Crystal	Symmetry	Case	Functional	Result	expt.
tetragonal CdCuPd₂	No. 123	wavelength: 248, thickness: 10	r2SCAN, from the optical spectrum	plasma frequency of the conduction electrons 5.83 eV	-
chalcopyrite AlCuTe₂	-	-	DFT (r2SCAN)	cell volume per atom 27 Å³/atom	-
LiAlSi	F-43m	-	DFT (r2SCAN)	cell volume per atom 17 Å³/atom	volume 17.38 Å³/atom (diffraction)
hexagonal Be₂Co₃Lu	No. 191	-	DFT (r2SCAN)	principal plasma energy ratio ħω_p,mid/ħω_p,max 0.55; fraction of incident solar radiation absorbed by a flat surface 35 %; luminous transmittance in daylight (10 nm film) 24 %; LSPR quality factor −ε′/ε″ (λ = 633 nm) 0.37; optical reflectivity at a wavelength of 633 nm 64 %; difference in reflectivity between polarization directions at a wavelength of 633 nm 7 points	-